Computed values

AuKSe (space group Cmcm) / r²SCAN / V/N: 30.0 Å³ per atom [observed: volume 29.27 Å³/atom (diffraction)]
CuZrGe (space group P4/nmm), Pt incorporated on the Cu sublattice, 1/8 substitution / GGA-PBEsol / electronic density of states near the Fermi level (within about 0.4 eV): 0.403 states/eV per atom
ZnBaO2(100) surface (space group Pnma), 14.9 Å thick / r²SCAN / computed E_gap: 1.68 eV
YNaP2O7 (space group P2_1), Zn incorporated on the Na sublattice, 1/4 substitution / r²SCAN / total magnetization of the cell: 1 μB / maximum local spin moment: 0.419 μB
In2Cu3Pd4(001) surface (space group C2/m), 15.9 Å thick / r²SCAN / vacuum work function: 4.39 eV
Sn4Ge2STe5 (space group P3m1), neutral Sn vacancy defect (site 1 of 4), 36-atom simulation cell, with respect to the elemental phases / PET-OMat-S (machine-learned potential) / formation energy E_f: 0.15 eV
AlB2-type MgB2 (space group P6/mmm), Be substituting for Mg, 1 in 24 / GGA-PBEsol / substitutional energy: 1.13 eV
Nb2O3(100) surface (space group C2/c), 8.2 Å thick / r²SCAN / vacuum work function: 4.17 eV